Simulation summary

According to PET-OMat-S (machine-learned potential), AuInSb₂ (P3m1, no. 156) (remark: without LO-TO splitting) has an ω_max(Γ) of 162 cm⁻¹.
According to r2SCAN+D4, ZnCd₂MgS₄ (Pm, no. 6) has a hole effective mass m_h* harmonically averaged over directions of 0.538 mₑ, an isotropic shear modulus μ (Hill approximation) of 20.41 GPa, a Young's modulus (Voigt–Reuss–Hill average) of 55.41 GPa, a Poisson's ratio (Hill) of 0.358 and a longitudinal wave speed c_L in a polycrystal of 4.794 km s⁻¹.
According to HSE06@PBE, hexagonal cadmium telluride has a calculated E_g of 1.27 eV. In experiments on CdTe (P63mc), the band gap is 1.47 eV (film, UV-Vis absorption).
According to DFT (LDA), Bi₂Ga₂Cd (Cmmm, no. 65) (remark: doubtful: it includes the strain energy of another functional's geometry) has a formation energy per atom of 0.18 eV/atom.
According to WC, VWO₄ (Cmmm, no. 65) has a magnetic moment per atom of 0.31 Bohr magnetons per atom.
According to MACE-MPA-0 (machine-learned potential), Nb₃Ta₃C₂P₄ (P3̄m1, no. 164) (remark: without LO-TO splitting) has an ω_max(Γ) of 535 cm⁻¹.
At the DFT-PBEsol level, GaAs (R-3m) shows a mean atomic volume of 23.0 Å^3/atom. In experiments on GaAs (F-43m), the volume is 22.59 Å³/atom (diffraction).
According to DFT-PBEsol, Pb₃Sn₃Si₂ (Pmm2, no. 25) (at a pressure of 1 GPa) has a lattice parameter a of 4.376 Å, a b-axis length of 4.473 Å, a cell length c of 13.11 Å, a mass per unit volume of 6.690 g cm⁻³, an average nearest-neighbor distance ⟨d_NN⟩ of 2.716 Å and a shortest center-to-vertex distance in the Pb coordination polyhedron of 2.687 Å.
At the DFT-PBE level, AlFeBi₂O₆ (P4/mmm, no. 123) shows a DOS near E_F (about ±0.2 eV) of 0.324 states/eV per atom, a spin polarisation near the Fermi level of -57.70 % and a maximum local spin moment of 2.288 Bohr magnetons.
According to DFT-PBEsol, beta-yttrium pyrosilicate (C2/m, no. 12) (biaxial ε_∥ = -2%, (100) plane) has a strain energy per atom of 6.181 meV/atom and a mean in-plane stress σ_∥ (positive = tensile) of -3.740 GPa.
According to DFT-PBEsol, HfPbBa₂O₆ (Fm3̄m, no. 225) (remark: without LO-TO splitting) has an ω_max(Γ) of 761 cm⁻¹.
At the DFT-PBE level, ZrSiS₄ (Cmmm, no. 65) shows a mean atomic volume of 20.2 Å^3/atom.
At the DFT (LDA) level, SnZrSr₂O₆ (P4/mmm, no. 123) shows a formation energy per atom of -3.14 eV/atom.
At the SCAN level, rhombohedral AlBiO3 (R3c) shows a calculated smallest direct gap of 3.291 eV.
According to PET-OMAD-S (machine-learned potential), a sheet of Mg2PBr (remark: without LO-TO splitting) has an ω_max(Γ) of 420 cm⁻¹.
At the DFT-PBE level, MoCuN₂ (P6₃/mmc, no. 194) shows a magnetic moment per atom of 0.14 Bohr magnetons per atom.
According to DFT-PBE, AlZr₂Ti (R3̄m, no. 166) has a DOS near E_F (about ±0.4 eV) of 1.004 states/eV per atom and a maximum local spin moment of 1.150 Bohr magnetons.
According to PET-OMAD-S (machine-learned potential), Hf2ZrNb2N5 (Immm) (+1.5% biaxial strain in the (001) plane) has a mean atomic volume of 11.3 Å^3/atom.
At the HSE06@PBE level, AlB3N3P (Cm) (+3% biaxial strain in the (001) plane) shows a calculated smallest direct gap of 2.581 eV.
According to DFT-PBEsol, α-cristobalite GeO2 (P41212) has a lattice parameter a of 4.980 Å, a cell length c of 7.185 Å, a mass per unit volume of 3.900 g cm⁻³, an average nearest-neighbor distance ⟨d_NN⟩ of 1.753 Å, a shortest center-to-vertex distance in the O coordination polyhedron of 1.753 Å and a largest O–ligand distance in the first coordination shell of 1.756 Å. Experiment gives GeO2 (P41212) a = 4.99, c = 7.06 Å (α-cristobalite type). Experiment gives GeO2 (phase not stated) a density of 4.25 g/cm³.
At the PBE+SOC level, a sheet of InGaS2 (on the lattice of InGaSe2) shows a calculated smallest direct gap of 1.407 eV.
According to DFT-PBE, bcc iron (Im3̄m, no. 229) (remark: doubtful) has a mass per unit volume of 8.062 g cm⁻³. In experiments on it, the density is 7.87 g/cm³ (α).
According to HSE06@PBE, a sheet of HfSe2 has an ionization energy of 6.03 eV.
According to rigid-ion Morse (force field), TiSi2O6 (C2) (at 2.5 GPa) has a mean atomic volume of 13.3 Å^3/atom.